At the PBE level, monoclinic SnSi5C6 (Cm) (under biaxial strain of -1% in the (001) plane) shows a lattice constant a of 5.451 Å, a lattice constant b of 9.441 Å, a lattice constant c of 5.503 Å, a density of 4.113 g/cm³, a mean distance to the nearest neighbour of 1.900 Å and a shortest distance from C to its first shell of neighbours of 1.858 Å.
At the HSE06 level, trigonal ordered Sc0.5Ga0.5N (P-3m1) (cell parameters taken from ScInN2) shows a calculated band gap of 1.48 eV.
According to LDA, trigonal CrMoN2 (P-3m1) (remark: doubtful) has a density of states within about 0.2 eV of the Fermi level of 0.681 states/eV per atom and a mean Fermi velocity of 4.364 10⁵ m/s.
At the GLLB-SC level, MgZnSe2 (P3m1) shows a mean electron effective mass of 0.17 m_e.
According to HSE06@PBE, orthorhombic K4PbI6 (Pbam) (uniaxial [001] strain of +3%, laterally clamped) has a calculated smallest direct gap of 3.803 eV.
According to PBE0, monoclinic ordered GaP0.25As0.75 (Pc) has a calculated band gap of 2.43 eV. Measurements on GaP0.25As0.75 (alloy, F-43m) find a band gap of 1.72 eV (film, photoluminescence).
According to PBEsol, LiInO2 (R-3m) (remark: without LO-TO splitting) has a highest zone-center phonon frequency of 485 cm-1.
At the PBEsol level, tetragonal ordered Ge0.5Si2.5N4 (I-4) (pressurized to 4 GPa) shows a lattice constant a of 6.467 Å, a lattice constant c of 6.515 Å, a density of 3.962 g/cm³, a mean distance to the nearest neighbour of 1.742 Å, a shortest distance from Ge to its first shell of neighbours of 1.825 Å and a longest distance from Ge to its first shell of neighbours of 1.825 Å.
According to BLYP+D3(BJ), cubic dibarium silicide (Ba2Si) (Fm-3m) has an elastic constant C44 of 4.70 GPa, a Poisson's ratio (Hill average) of 0.336, a longitudinal speed of sound in a polycrystal of 3.056 km/s, a transverse speed of sound in a polycrystal of 1.520 km/s and an elastic Debye temperature of 146.3 K.
According to PET-OMat-S (machine-learned potential), rhombohedral CrRu3Si4 (R3) has a volume of 13.1 Å³/atom.
At the LDA level, rhombohedral PbHgS2 (R-3m) shows a formation energy of -0.39 eV/atom.
According to AM05, tetragonal La2FeO4 (I4/mmm) (remark: doubtful: it includes the strain energy of another functional's geometry) has a formation energy of -2.71 eV/atom.
At the LDA level, monoclinic hafnium tetrachloride (HfCl4) (P2/c) (under biaxial strain of +1.5% in the (001) plane) shows an energy relative to the unstrained cell of 1.007 meV/atom and a mean in-plane stress, positive in tension of 0.398 GPa.
According to PBEsol, orthorhombic NiAsTe (Immm) has a formation energy of -0.04 eV/atom.
At the SevenNet-0 (machine-learned potential) level, LiNi6P4 (P-6m2) shows a lowest optical phonon at the zone centre (negative if imaginary) of 97.71 cm⁻¹.
According to PBE, orthorhombic lead zirconate (PbZrO3) (Amm2) has a formation energy of -2.50 eV/atom.
At the PET-MAD-S 1.6 (machine-learned potential) level, rhombohedral YScGa2N4 (R-3m) (remark: without LO-TO splitting) shows a highest zone-center phonon frequency of 674 cm-1.
According to r²SCAN, orthorhombic ordered Hf0.25Zr0.75O2 (Amm2) (under biaxial strain of -3% in the (001) plane) has a mean electron effective mass of 0.98 m_e.
At the r²SCAN level, trigonal YScV2O6 (P-3m1) (FM spin arrangement) (remark: doubtful: it includes the strain energy of another functional's geometry) shows a formation energy of -3.19 eV/atom.
According to PBE, PbGeCSi (P3m1) (-3.6% biaxial strain in the (0001) plane) has a calculated band gap of 0.00 eV.
According to PBE, orthorhombic Te2SO9 (Cmmm) (pressurized to 8 GPa) has a volume of 12.7 Å³/atom.
At the HSE06 level, orthorhombic TiSi2O6 (C222) (+2% uniaxial deformation along [100]) shows a calculated band gap of 6.03 eV.
According to r²SCAN, thiospinel iron chromium sulfide (pressurized to 4 GPa) has a net magnetic moment of 0.29 μB/atom. When FeCr2S4 (normal spinel, Fd-3m) at ambient pressure is measured, the saturation moment per atom is 0.2686 μB (single crystal, 4.2 K, SQUID magnetometry).
At the PET-OMat-S (machine-learned potential) level, a freestanding sheet of InAl2GaSe6 (biaxially strained in plane by +1.2%) shows an energy relative to the unstrained cell of 2.379 meV/atom and a mean in-plane stress, positive in tension of 1.101 N/m.
At the PBEsol level, orthorhombic MoAg (Cmmm) (-1.5% uniaxial deformation along [100]) shows a volume of 15.8 Å³/atom.
At the PBEsol level, orthorhombic TiPdSi2 (Pmn2_1) (+1% uniaxial deformation along [001]) shows a density of states within about 0.2 eV of the Fermi level of 0.418 states/eV per atom, an energy relative to the unstrained cell of 0.846 meV/atom and a uniaxial stress, positive in tension of 2.032 GPa.
According to PBE, monoclinic CoNi4Si10 (C2/m) (+1.5% uniaxial deformation along [010]) has a lattice constant a of 12.68 Å, a lattice constant b of 3.891 Å, a lattice constant c of 9.357 Å, a density of 4.782 g/cm³, a mean distance to the nearest neighbour of 2.331 Å and a shortest distance from Si to its first shell of neighbours of 2.314 Å.
At the r²SCAN level, wurtzite indium phosphide (uniaxial [0001] strain of +2%, laterally clamped) shows a mean distance to the nearest neighbour of 2.568 Å, a shortest distance from In to its first shell of neighbours of 2.568 Å and a longest distance from In to its first shell of neighbours of 2.595 Å.
According to r²SCAN, orthorhombic Hg7S6Se (Imm2) has a density of 7.459 g/cm³, a mean distance to the nearest neighbour of 2.571 Å, a lattice constant a of 4.223 Å, a lattice constant b of 29.57 Å, a lattice constant c of 5.972 Å and a mean distance from the Hg site to its 4 nearest neighbours of 2.587 Å.
At the rev-vdW-DF2 level, orthorhombic SnPbSTe (Pmn2_1) (under biaxial strain of -3% in the (010) plane, other dimensions fixed) shows an energy relative to the unstrained cell of 13.43 meV/atom and a mean in-plane stress, positive in tension of -2.132 GPa.
At the revPBE+D3(BJ) level, hexagonal Ag3Cl2Br (P-6m2) (cell parameters taken from Na3Cl2Br) shows a calculated smallest direct gap of 0.806 eV.
At the PBE level, MnFe5Sn2Ge2 (Cm) shows a density of states within about 0.2 eV of the Fermi level of 0.514 states/eV per atom, a spin polarisation near the Fermi level of -5.69 % and a largest spin moment on one atom of 2.185 μB.